DFT results

At the PBE+D3(BJ) level, aluminum monoxycarbide [F-43m, No. 216] shows a cell volume per atom of 11.5 Å³ per atom.
At the PBE+D3(BJ) level, TaBiSe4 [Cm, No. 8] shows an electronic DOS in a window of about ±0.2 eV centered on the Fermi energy of 0.342 states/eV per atom.
At the PET-OMat-S (machine-learned potential) level, Mo3W4Ta [Cmmm, No. 65] shows a lowest zone-centre optic mode frequency (negative when imaginary) of 47.36 1/cm.
According to PET-OMat-S (machine-learned potential), ordered Al0.25Ga0.75N [Pm, No. 6] has a cell volume per atom of 11.5 Å³ per atom.
At the HSE06 level, MnTe [Fm-3m] (remark: not the ground state; doubtful: the k-mesh, or the interpolation on it, may be too coarse) shows a net magnetic moment μ of 2.48 μB/atom.
At the r2SCAN level, half-Heusler BiMgLi shows a VRH Poisson's ratio of 0.208, a longitudinal acoustic velocity (polycrystalline average) of 3.663 km s⁻¹, a speed of sound (shear waves, polycrystal) of 2.224 km s⁻¹ and a ΘD (elastic) of 246.8 K.
According to PBE, PtNi3 [Pm-3m, No. 221] (keeping the Ni3Fe lattice) has an electronic DOS in a window of about ±0.2 eV centered on the Fermi energy of 1.471 states/eV per atom, a spin polarization P close to the Fermi level of -66.20 % and a maximum local spin moment of 0.698 Bohr magnetons.
According to LDA, NiCo5Fe6 [Cmmm, No. 65] (ε_biax = +1% in the (001) plane) has an electronic DOS in a window of about ±0.4 eV centered on the Fermi energy of 1.155 states/eV per atom, a spin polarization P close to the Fermi level of -68.61 % and a maximum local spin moment of 2.652 Bohr magnetons.
At the rev-vdW-DF2 level, SnSSe [P3m1, No. 156] (keeping the ZrSSe lattice) shows a C33 of 40.23 GPa and a C44 of 10.56 GPa.
According to PBEsol, ordered Ge0.2Si0.8C [I-4, No. 82] (remark: without LO-TO splitting) has a top zone-centre optical mode of 843 1/cm.
According to RPBE, Cs2HfCdBr6 [P-3m1] has a cell volume per atom of 38.2 Å³ per atom.
According to PBEsol, FeCoO2 [P4/mmm] (remark: not the ground state) has an electronic DOS in a window of about ±0.2 eV centered on the Fermi energy of 0.915 states/eV per atom, an average electron speed at the Fermi level of 1.427 10⁵ m/s, a spin polarization P close to the Fermi level of -74.38 % and a maximum local spin moment of 3.697 Bohr magnetons.
According to HSEsol, Ge2Sb2Se5 [Cm, No. 8] (ε_biax = +1.6% in the (010) plane, all other strains zero) has a calculated band gap Eg of 0.28 eV.
At the SevenNet-0 (machine-learned potential) level, CdMnSSe [Cm] (-0.5% biaxial strain in the (001) plane) shows a strain energy per atom of 0.213 meV/atom and an average in-plane stress (tensile positive) of -0.266 GPa.
According to PBEsol, InLiTe [Pnma] has an E_form of -0.56 eV per atom.
At the PBE level, zincblende zinc sulphide [F-43m, No. 216] (uniaxial strain ε = +0.5% along [110]) (remark: without LO-TO splitting) shows a top zone-centre optical mode of 261 1/cm. When unstrained ZnS (F-43m) is measured, the highest zone-centre phonon is 277 cm⁻¹ (Raman scattering at room temperature).